Simulation summary

According to PBEsol, M'-gadolinium tantalate (+1.5% [010]/[100] shear strain) (remark: without LO-TO splitting) has a highest-frequency Γ mode without LO–TO splitting of 792 1/cm.
According to PBEsol, orthorhombic InS in Pnnm (remark: doubtful) has a lattice parameter a of 4.363 angstrom. Measurements on it find a = 4.451, b = 10.65, c = 3.946 Å (orthorhombic, single crystal, 275 K, single-crystal X-ray diffraction, on the paper's own axes).
According to r²SCAN, LaBiO2S in I4mm has a volumetric mass density of 7.297 g/cc, an avg. NN distance r_NN of 2.455 angstrom, a lattice parameter a of 3.902 angstrom, a c-axis lattice parameter of 12.31 angstrom and an average nearest-neighbor distance at the 22-coordinate S site of 3.634 angstrom.
According to r2SCAN+D3(BJ), BiAsSeTe2 in P2/m (remark: doubtful) has a harmonic average of the effective mass of holes over crystal directions of 0.259 m_e.
According to r²SCAN, RhSn2 in Fm-3m has a volume per atom of 21.4 Å³/atom. In experiments on RhSn2 (I4/mcm), the volume is 19.37 Å³/atom (diffraction).
According to HSE06, Ga3Al3B2As8 in R3m has a CBM effective mass of 0.24 m_e.
According to SevenNet-0 (machine-learned potential), Sr3VPO8 in R3m has a bulk elastic modulus of 77 GPa.
According to PBEsol, SrYPt2Ga2 in P-3m1 has a stiffness matrix element C33 of 84.53 GPa, a stiffness matrix element C44 of 27.32 GPa, a direction-averaged ω_p of 5.049 eV, an ab-plane unscreened plasma frequency of 5.805 eV, an ω_p ∥ c of 3.012 eV and a mean ρ_0 × λ over crystal directions of 12.65 10⁻¹⁶ Ω m².